Simulation summary

At the HSE06 hybrid DFT level, Ca2Cu4Te3Se (Cm) (at 6 GPa) shows a calculated band-gap energy of 1.79 eV. According to r2SCAN meta-GGA, HgCdC4N4S4 (I-4) (+3% uniaxial strain along [100], other dimensions held) (remark: without LO-TO splitting) has a top zone-centre optical mode of 2199 cm⁻¹. In the lab, unstrained HgCdC4N4S4 (I-4) shows a highest zone-centre phonon of 2120 cm⁻¹ (FTIR absorption).